At the r2SCAN+SOC level, Ti2InN (R-3m) shows a V/N of 14.3 Å3/atom.
According to HSE06, Ag2In2SiSe6 (Cc) has a lattice parameter along the a axis of 12.85 Å, a b-axis lattice constant of 7.595 Å and a c of 12.78 Å. Measurements on Ag2In2SiSe6 (Cc) find a = 12.668, b = 7.457, c = 12.613 Å (on the paper's own axes).
At the SevenNet-l3i5 (machine-learned potential) level, YZr2N3 (001) (I4/mmm) (13.9-Å-thick slab) shows a γ_surf of 1.23 J m-2.
At the BEEF-vdW level, S substituting for N (site 2 of 3) in In4N3P (Pm) (1 in 12) (remark: doubtful: it includes the strain energy of another functional's geometry) shows a substitution energy of -1.24 eV.
At the LDA+U level, the F_{O} defect (next to 2 Cr, 1 Sc and 1 Zn) in ScZnCrO4 (Imma) (substitution level 1/16) (remark: doubtful) shows a total spin moment m_s of the cell of 0.015 μ_B and a maximum local spin moment of 3.129 μ_B.
At the PET-OMat-S (machine-learned potential) level, NiAg2Al4 (I4mm) shows an E_f of -0.18 eV per atom.
According to r2SCAN, Pd3Ag2Sn (001) (P2/m) (13.9-Å-thick slab) has a theoretical band gap of 0.00 eV.
According to HSE06, the Ti_{Hf} defect in CuBiHfS4 (Imma) (substitution level 1/4) has a theoretical largest energy gap near the Fermi level of 0.910 eV and a theoretical electronic gap between occupied and empty levels of 0.910 eV.
At the PBEsol level, the (101) surface of Ba3Y2O6 (I4/mmm) (12.8 Å film) shows an EA of 1.28 eV.
According to PBEsol, the (101) surface of YAuBi2 (P4/nmm) (8.3 Å film) has a workfunction of 4.18 eV.
At the rSCAN level, Mg4CdBeS3Te3 (Cm) (remark: doubtful: it includes the strain energy of another functional's geometry) shows an E_f of -1.10 eV per atom.
At the HSE06 level, Ir8Pt (100) (I4/mmm) (8.1-Å-thick slab) (remark: doubtful: it includes the strain energy of another functional's geometry) shows a γ_surf of 3.27 J m-2.
At the mBEEF level, the Ca_{Pt} defect in PtCoO2 delafossite (Ca doping level: 25%) shows a DOS within ~0.4 eV of E_F of 0.104 states/eV per atom.
At the PBEsol level, the V_{Mn} (q = 0) defect in cubic CsMnCl3 (40-atom simulation cell) shows a total spin moment m_s of the cell of 3 μ_B and a maximum local spin moment of 4.341 μ_B.
According to HSE06, the As_{P} defect in BaMg2P2O8 (R-3) (As doping level: 25%) has a theoretical largest energy gap near the Fermi level of 6.683 eV and a theoretical electronic gap between occupied and empty levels of 6.683 eV.
At the HSE06 level, Ta2WC3 (110) (I4/mmm) (8.8-Å-thick slab) shows a workfunction of 3.77 eV.